We ran r2SCAN on La8Hf15Ir16Pt [P-4m2] and found that its formation energy is -0.89 eV/atom.
When SnGe₇O₁₆ [Pmmm] is calculated with HSE06, the formation energy is -1.66 eV/atom.
We ran r2SCAN on Zr₂Sb [I4/mmm] and found that its formation energy is -0.74 eV/atom.
When Fe3Rh [P4/mmm] is calculated with r2SCAN, the formation energy is -0.17 eV/atom.
We ran r2SCAN on GeTa₂O₆ [Pnma] and found that its formation energy is -2.63 eV/atom.
When fcc Ne [Fm-3m] is calculated with rev-vdW-DF2, the formation energy is -0.03 eV/atom.
When BaGa₂B₂O₇ [Cmcm] is calculated with r2SCAN, the formation energy is -2.57 eV/atom.
We ran r2SCAN on Hf8N7 [Fm-3m] (no spin) and found that its formation energy is -1.77 eV/atom.
When Mg₃Nb₂O₈ [R3̄m] is calculated with r2SCAN, the formation energy is -2.92 eV/atom.
We ran r2SCAN on Cr₄₇C₄₈Se [P6̄2m] (treated as non-magnetic) and found that its formation energy is 0.16 eV/atom.
We ran HSE06 on Ag6GeO4(SO4) [I41/amd] and found that its formation energy is -0.77 eV/atom.
When Ni3Zn4 [P63/m] is calculated with r2SCAN, the formation energy is -0.17 eV/atom.
We ran r2SCAN on MgPd₆Si₄ [P6̄m2] and found that its formation energy is -0.61 eV/atom.
When Ir₃B₂ [Fdd2] is calculated with PBEsol, the formation energy is -0.17 eV/atom.
Measurements on LaCrO3 (Pnma) find a formation enthalpy of -1536 kJ/mol (298.15 K, from solid-state cell emf measured at 875-1175 K). We ran r2SCAN+U on orthorhombic perovskite LaCrO₃ and found that its formation energy is -3.20 eV/atom.
When SrMg₄Ag₂ [P4₂/mnm] is calculated with r2SCAN+rVV10, the formation energy is -0.18 eV/atom.